{"compound": "alpha-vanadia", "space_group": "Pmmn", "method": "SevenNet-0+D3(BJ) (machine-learned potential)", "volume [Å³/atom]": 13, "experimental value": "volume 12.65 Å³/atom (diffraction)"}
{"compound": "ordered Mg0.5Zn0.5O", "space_group": "P3m1", "system": "(11-20) facet, t_film = 8.2 Å", "method": "PET-OMat-S (machine-learned potential)", "surface energy σ [J m-2]": 1.1}
{"compound": "alpha-anhydrous magnesium chloride", "system": "2D form, 3L", "method": "PBEsol+D3", "VBM depth below vacuum [eV]": 8.4}
{"compound": "GdZnSi", "space_group": "P-6m2", "system": "(11-20) surface, 4.1 Å film", "method": "GGA-PBEsol", "electron work function [eV]": 3.9}
{"compound": "rucklidgeite (PbBi2Te4)", "space_group": "R-3m", "system": "2D form, 1-layer-thick film", "method": "vdW-DF-cx", "electron affinity [eV]": 4.5}
{"compound": "Heusler MnNi2Al", "method": "GGA-PBEsol", "volume [Å³/atom]": 12}
{"compound": "Ni3Sn2Sb2", "space_group": "C2/m", "method": "GGA-PBEsol", "average DOS within approximately ±0.2 eV of the Fermi level [states/eV per atom]": 0.432}
{"compound": "PtSSe", "space_group": "P-3m1", "system": "2D form, 2L", "method": "PBE+D3(BJ)", "remark": "doubtful", "theoretical direct band gap [eV]": 0.849}
{"compound": "tantalum(IV) selenide", "system": "2D form", "method": "revPBE", "remark": "doubtful", "average DOS within approximately ±0.4 eV of the Fermi level [states/eV per atom]": 0.638}
{"compound": "WMoS2Te2", "space_group": "Pm", "method": "PBE+D3(BJ)", "average DOS within approximately ±0.4 eV of the Fermi level [states/eV per atom]": 0.306}
{"compound": "hexagonal trilithium phosphide", "space_group": "P63/mmc", "system": "silicon substituting for phosphorus, 1-in-18 doping, with +2% equibiaxial strain parallel to (0001)", "method": "r²SCAN", "maximum spin magnetic moment on a single atom [μB]": 0.188}
{"compound": "iron diantimonide", "space_group": "Pnnm", "system": "(001) facet, t_film = 8.3 Å", "method": "GGA-PBE", "total magnetic moment per atom [μ_B/atom]": 0.6}
{"compound": "ordered W0.5Mo0.5Se0.5Te1.5", "space_group": "P3m1", "system": "neutral tungsten monovacancy, cell size N_atoms = 24", "method": "rev-vdW-DF2", "avg. 1NN radial relaxation around the defect (+ outward, − inward) [Å]": -0.098, "largest atomic shift in the host crystal [Å]": 0.148}
{"compound": "GeSn2N4", "space_group": "P21/m", "system": "(010) facet, t_film = 8.3 Å", "method": "GGA-PBEsol", "VBM depth below vacuum [eV]": 5.7}
{"compound": "lanthanum monotelluride", "system": "(001)-oriented slab, ca. 10 Å thick, outermost lanthanum exchanged for yttrium", "method": "WC", "electron work function [eV]": 3.1}
{"compound": "beta-carborundum", "system": "(110) facet, H-terminated 9.3 Å slab", "method": "LDA", "theoretical energy gap [eV]": 2.0, "experimental value": "bulk SiC (β (cubic, diamond-type), F-43m): band gap 2.2 eV"}